First-principles data

Calculations on TaCo2Al (Fm-3m) with DFT (LDA) (remark: doubtful) yield a spin polarisation near the Fermi level of -4.35 %.

Calculations on Fe5Mn3 (R-3m, rhombohedral) with DFT (r2SCAN) (remark: not the ground state; doubtful) yield a density of states within about 0.4 eV of the Fermi level of 1.530 states/eV per atom.

With HSE06+D3(BJ), we obtain for a neutral Hf(V) center in VHfS4 (P-3m1, trigonal) (36-atom cell, from the pure elements) (remark: doubtful: it includes the strain energy of another functional's geometry) a formation energy of -2.69 eV.

Calculations on the (110) surface of Ti5Mn4Co (P4/mmm) (8.3 Å film) with DFT (r2SCAN) (remark: doubtful) yield a density of states within about 0.2 eV of the Fermi level of 0.863 states/eV per atom, a spin polarisation near the Fermi level of -37.93 % and a largest spin moment on one atom of 3.377 μB.

Calculations on the (100) surface of ordered In0.8Ga0.2As0.4Sb0.6 (I-4m2, tetragonal) (8.9 Å film) with vdW-DF2 yield an electron affinity of 4.50 eV.

Calculations on the (001) surface of TiLiSi2O6 pyroxene (9.9 Å film) with MACE-MPA-0+D3(BJ) (machine-learned potential) yield a surface energy of 1.64 J/m2.

With hybrid DFT (HSE06), we obtain for a Cl(Te) center (site 5 of 5) in ordered ZnSe0.375Te0.625 (P3m1, trigonal) (1 in 15) (remark: doubtful) a theoretical widest gap near the Fermi level of 1.207 eV.

Calculations on the (110) surface of GaPtCoMn (F-43m, cubic) (4.2 Å film) with DFT (LDA) yield a work function of 4.76 eV.

Calculations on ZnNa2PH (P2_1/m, monoclinic) with DFT (PBEsol) (remark: without LO-TO splitting) yield a highest zone-center phonon frequency of 1204 cm-1.

With hybrid DFT (HSE06), we obtain for CsLiCl2 (P4/nmm) a volume of 29.0 Å³/atom.

With HISS, we obtain for the (100) surface of Ag2CuSbSe4 (I-42m) (8.6 Å film) a density of states within about 0.2 eV of the Fermi level of 0.462 states/eV per atom.

With MVS, we obtain for 2H-niobium diselenide (P6_3/mmc, hexagonal) a density of states within about 0.4 eV of the Fermi level of 0.696 states/eV per atom.

With DFT (PBEsol), we obtain for the (10-11) surface of Cu2Hf (P6/mmm, hexagonal) (20.1 Å film) a density of states within about 0.2 eV of the Fermi level of 0.575 states/eV per atom.

Calculations on the (11-20) surface of ZnAg2Sr (R3m, rhombohedral) (4.5 Å film) with r2SCAN+rVV10 yield a surface energy of 0.88 J/m2.

With TM, we obtain for the (100) surface of Ag2Pd6Pt (C2/m, monoclinic) (4.1 Å film) a density of states within about 0.2 eV of the Fermi level of 2.050 states/eV per atom.

Calculations on a Sb(In) center in chalcopyrite copper indium telluride (1 in 8) with hybrid DFT (HSE06) yield a theoretical widest gap near the Fermi level of 0.551 eV and a theoretical gap between filled and empty levels of 0.551 eV. In the lab, undoped CuInTe2 (I-42d) shows a band gap of 1.06 eV.